Formula; Symmetry; System; Theory; Remark; Result; experiment
BeBa5B2N6(101) surface; P4/mmm, #123; -; r2SCAN+rVV10; -; surface energy γ 0.86 J m-2; -
AuGaO2; P63/mmc; -; r2SCAN; -; average volume per atom 12.0 Å^3/atom; -
CuRhMg2Sb2(101) surface; I-42d, #122; -; r2SCAN+rVV10; -; vacuum work function 4.20 eV; -
Al3VO6; Pc; -; r2SCAN+U; -; magnetic moment per atom 0.00 Bohr magnetons per atom; -
TiBeN2(001) surface; Pna21, #33; -; r2SCAN; -; surface energy γ 1.71 J m-2; -
Na2TeO3; P21/c; -; derived from HSE06, and from the study of self-trapping (r2SCAN+rVV10, with the carrier's self-interaction removed), with any spin-orbit correction; -; computed Eg (incl. any SOC shift) − STH level depth 3.07 eV; -
RhAuCd2; P4/mmm; -; r2SCAN; -; average volume per atom 17.3 Å^3/atom; -
Na2Ge2O5; P21/c, #14; -; r2SCAN; -; "self-trapped hole (STH) binding energy 1.05 eV; hole polaron level depth (ε_pol − E_VBM) 2.34 eV"; -
Tl2BiO4B; P-1, #2; -; r2SCAN; -; "modulus of rigidity 12 GPa; Young's modulus (Y) 29 GPa"; -
In3Se4S; P1, #1; -; r2SCAN+rVV10; -; formation enthalpy -0.56 eV/atom; -
TiScAsP(001) surface; P4/nmm, #129; slab: large; RPBE; -; "RPBE ΔE_ads(*H) 0.55 eV; RPBE Ead(CO) -0.66 eV; RPBE adsorption energy of H relative to that of CO 1.21 eV"; -
W10Ti3C13(10-11) surface; R-3m, #166; -; r2SCAN; -; surface energy γ 3.70 J m-2; -
Mo14Rb4N21; P-6, #174; -; PBEsol; -; "modulus of rigidity 54 GPa; Young's modulus (Y) 146 GPa"; -
Al3NbN4; P63/mmc; -; r2SCAN; -; electronic part of the relative permittivity at the r²SCAN level 8.07; -
NaLiLa6Co4Zn2B4; P4mm; no spin; r2SCAN+rVV10; -; computed energy band gap 0.00 eV; -
Cu12IrRh3Mg8(02-21) surface; R-3m, #166; -; r2SCAN; on (02−21), C next to Mg and Rh, H to Rh; "DFT-r2SCAN reaction barrier for CH4 dissociation starting from the free molecule and clean surface 1.01 eV; r2SCAN activation energy for dissociation of adsorbed CH4 1.10 eV; CH4 dissociation TS energy (r2SCAN) 1.01 eV"; -
VNbO5; P4/n, #85; ISPIN = 1; r2SCAN+rVV10; -; "ρ 4.12 g/cm^3; atomization energy per atom 6.34 eV/atom"; -
ZrTb5N6; C2/m, #12; -; r2SCAN; -; formation enthalpy -1.96 eV/atom; -
Ba3K2F8; P-3m1, #164; -; HSE06; -; computed energy band gap 7.63 eV; -
SrCaO4(10-1) surface; C2, #5; -; r2SCAN; -; ionization energy 4.72 eV; -
PtAs2; Pa-3, #205; -; rev-vdW-DF2; -; ρ 10.43 g/cm^3; density 10.5 g/cm³ (sperrylite, mineral specific gravity)
TaIO5; Pm, #6; -; r2SCAN; -; bulk modulus B 95 GPa; -
Th3Ge5; P-62m, #189; -; r2SCAN; -; magnetic moment per atom 0.00 Bohr magnetons per atom; -
Hf2Ta4Rh5Ir2Sb7; C2; interstitial He; r2SCAN; -; He-induced change in net cell magnetic moment (one atom added) 0.00 μB; -
beta-AgI; P63mc, #186; -; r2SCAN; -; formation enthalpy -0.31 eV/atom; formation enthalpy -62 kJ/mol (at 298 K, from a thermochemical table)
CdY2F8; P21/c, #14; -; r2SCAN; -; electronic part of the relative permittivity at the r²SCAN level 2.47; -
CuPt2Rh; Cmmm, #65; -; r2SCAN; -; average volume per atom 14.0 Å^3/atom; -
Zn7GeS16H16; C2, #5; -; r2SCAN; -; magnetic moment per atom 0.00 Bohr magnetons per atom; -
CoTaB; Pnma, #62; -; r2SCAN; -; average volume per atom 10.8 Å^3/atom; -
GdHg11PSe4S7; Pc; (111) surface; r2SCAN+rVV10; perhaps lowered by a distortion; surface energy γ 0.39 J m-2; -
MgSnAs2; P-4m2; -; QSGW; -; minimum direct band gap (QSGW) 1.05 eV; -
Nb2ZrN3(10-10) surface; P63/mmc, #194; -; r2SCAN; -; molecular N2 adsorption energy (DFT, r2SCAN) -1.83 eV; -